Simulation summary

We ran rev-vdW-DF2 on In₂MnCdF₆ in Fm-3m, No. 225 (remark: not the ground state) and found that its net magnetization is 0.5 Bohr magnetons per atom. When full-Heusler MnFe₂Si ((110)-plane biaxial strain: +0.8%) is calculated with PBEsol+SOC, the net magnetization is 0.8 Bohr magnetons per atom. In experiments on unstrained MnFe2Si (Fm-3m), the saturation moment per atom is 0.55 μB (polycrystal, 3 K, vibrating sample magnetometry). When Cs₂FeF₅ in P4/mmm, No. 123 is calculated with HSE06, the net magnetization is 0.0 Bohr magnetons per atom. We ran TM on MnZn₂CoSe₄ in P-42m, No. 111 (ε_[001] = +1.5%, uniaxial) and found that its net magnetization is 1.0 Bohr magnetons per atom. When VSeBr in P2₁/m, No. 11 (pressurized to 4 GPa) is calculated with rVV10 (remark: doubtful: it relaxed to a cell whose proportions differ from the given one's by over 8%), the net magnetization is 0.0 Bohr magnetons per atom. When epsilon-Co₃N (ε = +1.5% along [0001], all other strain components zero) is calculated with rMGGAC, the net magnetization is 1.2 Bohr magnetons per atom. When MgTaCo2 in P4/mmm is calculated with WC, the net magnetization is 0.2 Bohr magnetons per atom. We ran PBEsol on FeCo4Mn in P6/mmm (+2.4% uniaxial strain along [0001], other dimensions held) (remark: doubtful) and found that its net magnetization is 0.7 Bohr magnetons per atom. When MnIn in Pm-3m, No. 221 is calculated with LDA (remark: not the ground state), the net magnetization is 0.0 Bohr magnetons per atom. We ran r²SCAN on HfV2O4 in I41/amd and found that its net magnetization is 0.0 Bohr magnetons per atom. When CeSH in P63/mmc is calculated with LDA, the net magnetization is 0.3 Bohr magnetons per atom. We ran rev-vdW-DF2+SOC on Sr2IrNiO6 in Fm-3m and found that its net magnetization is 0.0 Bohr magnetons per atom.